{"formula": "cubic Rb3Bi", "sg": "Fm-3m", "xc": "PET-MAD-S 1.6 (machine-learned potential)", "volume per atom [A^3/atom]": 44.9}
{"formula": "CoPt2Ni", "sg": "Cmmm", "xc": "GGA-PBEsol", "volume per atom [A^3/atom]": 12.9}
{"formula": "thortveitite-type manganous pyrophosphate", "sg": "C2/m", "xc": "GGA-PBE", "volume per atom [A^3/atom]": 11.9, "experiment": "volume 11.45 Å³/atom (diffraction)"}
{"formula": "Cd2Al5", "sg": "I4/mmm", "xc": "GGA-PBEsol", "volume per atom [A^3/atom]": 17.9}
{"formula": "LaSiGeTaO8", "sg": "I-4m2", "xc": "GGA-PBEsol", "volume per atom [A^3/atom]": 12.2}
{"formula": "ordered Cd0.2Mg0.8O", "sg": "Cm", "xc": "SevenNet-0 (machine-learned potential)", "volume per atom [A^3/atom]": 13.1}
{"formula": "AgSe3", "sg": "Im-3m", "xc": "GGA-PBEsol", "volume per atom [A^3/atom]": 21.2}
{"formula": "purple plague (AuAl2)", "sg": "Fm-3m", "xc": "GGA-PBE", "volume per atom [A^3/atom]": 18.6, "experiment": "volume 18.00 Å³/atom (diffraction)"}